Simulation summary

[r²SCAN+rVV10] In4As2S3 in P3m1, #156: net magnetic moment μ = 0.0 μ_B/atom
[revTPSS] Ti2Mn3Sb in P-3m1, #164: net magnetic moment μ = 0.3 μ_B/atom
[r²SCAN+rVV10] TiTeF8 in I-42m, #121: theoretical density = 3.62 g/cm³, energy relative to competing phases = 241 meV atom⁻¹, E_coh per atom = 4.17 eV/atom
[r²SCAN+DMFT at 600 K with a fixed double counting, paramagnetic] Pd3Pb2As in Cmc21: paramagnetic DMFT band gap = 0.0 eV, correlation-induced mass enhancement calculated with DMFT = 1.00, largest instantaneous local magnetic moment along one axis from DMFT = 0.74 μ_B, largest long-time local moment (z component, paramagnetic DMFT) = 0.00 μ_B
[r²SCAN+U] SrMn7O8 in P3m1, #156 (remark: the magnetic order is undecided): maximum local magnetic moment = 4.07 μ_B, saturation magnetic polarisation Js = 0.26 T, energy by which FM order is favored over the best competing order = -109 meV per magnetic atom
[r²SCAN+rVV10] B2SeS2 in I-42d, #122: formation energy = -0.4 eV/atom
[DFT (r2SCAN)] Ba2Sb2Te5 in P2_1/c, #14: mean atomic volume = 38 Å3/atom
[r²SCAN+U] YTi15O24 in P1, #1: computed direct gap Eg^dir = 0.79 eV
[DFT (r2SCAN)] V4CP2 in P-62m, #189: mean atomic volume = 12 Å3/atom
[DFT (r2SCAN)] InGeRuO6 in P312, #149: bulk modulus = 187 GPa
[r²SCAN+rVV10] arsenic monofluoride in P2_1, #4: formation energy = -1.5 eV/atom
[r²SCAN+rVV10] Th3IrO4H4 in P4/mmm, (103) surface: E_surf = 1.2 J m⁻²
[r²SCAN+DMFT at 600 K with a fixed double counting, paramagnetic] Mo3Mn in Fm-3m, #225, double counting: fixed, bands: r2scan, kelvin: 600: paramagnetic DMFT band gap = 0.0 eV, correlation-induced mass enhancement calculated with DMFT = 1.44, linear specific-heat coefficient γ (DMFT, per f.u.) = 14.4 mJ/(mol K²), largest long-time local moment (z component, paramagnetic DMFT) = 0.77 μ_B, largest instantaneous local magnetic moment along one axis from DMFT = 2.13 μ_B
[DFT (r2SCAN)] LiFe2Al in I4/mmm, #139: theoretical density = 4.87 g/cm³, energy relative to competing phases = 190 meV atom⁻¹, E_coh per atom = 3.61 eV/atom, density of states at the Fermi energy = 0.48 per eV per atom
[r²SCAN+U] CuVO3 in R3c, #161: maximum local magnetic moment = 0.65 μ_B, saturation magnetic polarisation Js = 0.00 T
[DFT (r2SCAN)] Ti2Mn3Al in C2/m, (11-2) surface: vacuum work function = 4.1 eV
[DFT (r2SCAN)] Ti2W13Fe in R-3m: bulk modulus = 277 GPa
[r²SCAN+rVV10] La2V5Sb3 in Amm2, #38 (remark: the magnetic order is undecided): net magnetic moment μ = 0.1 μ_B/atom
[r²SCAN+rVV10] CuTiO2(TeO3) in P2_1/c, #14: mean atomic volume = 13 Å3/atom
[r²SCAN+U] erbium manganite in R3, #146: mean atomic volume = 12 Å3/atom; vs measured: ErMnO3 (P63cm): volume = 12.32 Å³/atom (293 K, diffraction)
[r²SCAN+rVV10] FeScSe3 in C2/m, #12: computed energy band gap = 1.0 eV
[r²SCAN+rVV10] Bi2CuAlS5 in Cmc2_1, #36, no spin: formation energy = -0.6 eV/atom
[r²SCAN+U] Mg2Mo3O8 in P6_3mc, #186: elastic shear modulus = 84 GPa, Young's modulus E = 219 GPa
[r²SCAN+DMFT at 600 K with a fixed double counting] Cr2Ru3Al in P-3m1, #164, double counting: fixed, bands: r2scan, kelvin: 600: magnetic-ion contribution to the states at the poorer edge of the DMFT gap (0 if there is no gap or a wide band sets it) = 0.00 %